First-principles data

Pb2Ge2S3Se3 (space group C2/m) by rev-vdW-DF2 -> theoretical band gap 0.00 eV
VFeS2F2 (space group Pmm2), at 8 GPa by DFT-LDA -> theoretical band gap 0.00 eV
K2NbO6Ta (space group R3m) by AM05 -> theoretical band gap 2.00 eV; vs experiment: KTa0.5Nb0.5O3 (alloy): band gap = 3.6 eV
Ba2LaNbO6 (space group C2/m) by RPBE -> theoretical band gap 3.16 eV
Se8SnTi3, 2D sheet, biaxial in-plane strain ε = +1% by HSEsol (remark: doubtful: the run may have ended in a false, metastable or unconverged electronic or spin state) -> theoretical band gap 0.20 eV
Mg3SSeTe (space group P3m1) by HSE03 -> theoretical band gap 2.06 eV
MoSSe (space group P-6m2) by HSE06@PBE -> theoretical band gap 1.20 eV; vs experiment: MoSSe (P3m1): optical gap = 1.68 eV (film, 1 layer, photoluminescence)
HfTaTe4, 2D sheet, biaxial in-plane strain ε = +2% by DFT (PBE) -> theoretical band gap 0.00 eV